First-principles data

Crystal, Symmetry, Case, Functional, Remark, Result, experimental value
rhombohedral CaLaPTe, R3m, "(112̄0) slab, t_film = 10.8 Å", HSE12, -, calculated smallest direct gap 1.514 eV, -
cubic PtPS, P2₁3, "bromine incorporated on the sulfur sublattice, 1/16 substitution", HSE06, doubtful: it includes the strain energy of another functional's geometry, substitution energy 1.71 eV, -
rhombohedral Pt₄Ag, R3̄m, -, optPBE-vdW, -, density of states within about 0.2 eV of the Fermi level 1.376 states/eV per atom, -
rhombohedral SrInB₂O₆, R3̄, "lead incorporated on the indium sublattice, 1/4 substitution", PBEsol, -, substitution energy 0.45 eV, -
SrCa2Te3, P-3m1, -, PET-OMAD-S (machine-learned potential), -, elastic constant C44 31.22 GPa; Poisson's ratio (Hill average) 0.225; longitudinal speed of sound in a polycrystal 3.775 km/s; transverse speed of sound in a polycrystal 2.248 km/s; elastic Debye temperature 231.7 K, -
monoclinic Mg₂Pd₅Ag₄Au, Cm, -, PBEsol, -, volume 15.7 Å³ per atom, -
Sr2TaN3, C2/c, -, SevenNet-l3i5 (machine-learned potential), -, energy of formation -1.18 eV per atom, -
monoclinic K₄HClBr₂, P2/m, -, AM05, -, calculated widest gap near the Fermi level 3.951 eV; calculated gap between filled and empty levels 3.951 eV, -
Mg3CdO4, Cmmm, "In substituting for Cd, 1 in 4", SevenNet-l3i5 (machine-learned potential), -, substitution energy 0.63 eV, -
orthorhombic MnZnF₄, Pnc2, "neutral fluorine vacancy (next to 1 Mn and 2 Zn), supercell of 24 atoms", r²SCAN, not the ground state; doubtful, calculated widest gap near the Fermi level 1.290 eV, -
orthorhombic VFe₂PdPt₅, Fmm2, -, MACE-MPA-0 (machine-learned potential), -, shear modulus (Hill average) 88.86 GPa; Young's modulus (Hill average) 235.3 GPa; highest zone-centre vibration of the computed cell 258.9 cm⁻¹; energy of mixing from VFe2Pd6 and VFe2Pt6 in the Fmmm structure -3.951 meV/atom; Poisson's ratio (Hill average) 0.324; longitudinal speed of sound in a polycrystal 4.649 km/s, -
tetragonal ordered Pt₂Ge₀.₅Si₀.₅, P4/mmm, -, HSEsol, -, density of states within about 0.4 eV of the Fermi level 0.208 states/eV per atom, -
hexagonal CaAlAsO, P6₃mc, "(112̄0) slab, t_film = 9.7 Å", HSE06, -, calculated band gap 2.90 eV, -
LiBeAs, P63mc, -, r²SCAN, -, volume 13.4 Å³ per atom, LiBeAs (P4/nmm): volume 14.57 Å³/atom (diffraction)
tetragonal CaAuBi₂, P4/nmm, -, r²SCAN-L, doubtful: it includes the strain energy of another functional's geometry, energy of formation -0.45 eV per atom, -
orthorhombic CuAsSe₂, Pna2₁, "(1 0 0) slab, t_film = 11.4 Å", r²SCAN+D3(BJ), -, ionization potential 4.89 eV, -
Mg3Ga13, Amm2, "Al substituting for Ga (site 3 of 7), 1 in 26", WC, -, density of states within about 0.4 eV of the Fermi level 0.363 states/eV per atom, -
orthorhombic Zr₂TiSiO₈, Cmm2, "hafnium incorporated on the zirconium sublattice (site 1 of 2), 1/8 substitution", PBEsol, -, calculated widest gap near the Fermi level 2.197 eV; calculated gap between filled and empty levels 2.197 eV, -
tetragonal LaScGa₆, P4/mmm, "neutral nitrogen interstitial defect, supercell of 32 atoms", r²SCAN, -, largest shift of a host atom 0.192 Å, -
orthorhombic KTlCdSnTe₄, I222, "(0 1 0) slab, t_film = 12.6 Å", PBEsol, -, surface energy 0.19 J/m², -
monoclinic Y₂Sc₃GaN₆, C2/m, -, WC, doubtful: it includes the strain energy of another functional's geometry, energy of formation -1.86 eV per atom, -
tetragonal Mg₃CrPt₁₂, P4/mmm, "zinc incorporated on the magnesium sublattice (site 1 of 2), 1/6 substitution", PBEsol+DMFT, -, largest lasting moment of a d shell in the paramagnet 3.708 μB; largest instantaneous moment of a d shell 3.908 μB, -
RbSiH3, P21/m, "neutral H vacancy (site 2 of 2), 30-atom cell, from the pure elements", r²SCAN, -, defect formation energy 1.09 eV, -
monoclinic NaSr₂RuO₆, P2₁/c, "neutral sodium-on-ruthenium antisite defect, supercell of 40 atoms", OFR2, "doubtful: the moment doesn't fit the electron count, so bands are partly filled on this k-mesh", net spin moment of the cell 3.122 μB; largest spin moment on one atom 0.570 μB, -
hexagonal ZrNiAuAl, P6̄m2, "palladium incorporated on the nickel sublattice, 1/8 substitution", r²SCAN, -, density of states within about 0.4 eV of the Fermi level 0.429 states/eV per atom, -
Ba3Ca4, I4/mmm, -, PBEsol, -, density of states within about 0.2 eV of the Fermi level 1.399 states/eV per atom, -
MnFeAu4Zn2, P4/mmm, -, MACE-MPA-0 (machine-learned potential), -, energy of mixing from MnAu2Zn and FeAu2Zn in the Fm-3m structure -10.54 meV/atom, -
Li2PbO3, C2/c, "(010) surface, 13.9 Å film", TASK, -, ionization potential 5.51 eV, -
trigonal TiVMo₂N₄, P3m1, "(112̄0) slab, t_film = 7.0 Å", MACE-MPA-0 (machine-learned potential), -, surface energy 1.89 J/m², -
GeSe, Cm, "neutral Ge vacancy (3-fold site), 30-atom cell", LC-ωPBE, -, calculated gap between filled and empty levels 4.221 eV, -
orthorhombic SrLaCuTe₃, Cmcm, "magnesium incorporated on the copper sublattice, 1/6 substitution", HSE06, doubtful: it includes the strain energy of another functional's geometry, substitution energy -0.07 eV, -
tetragonal AlB₄N₅, I4̄, -, DD-RSH-CAM, -, calculated widest gap near the Fermi level 6.143 eV; calculated gap between filled and empty levels 6.143 eV, -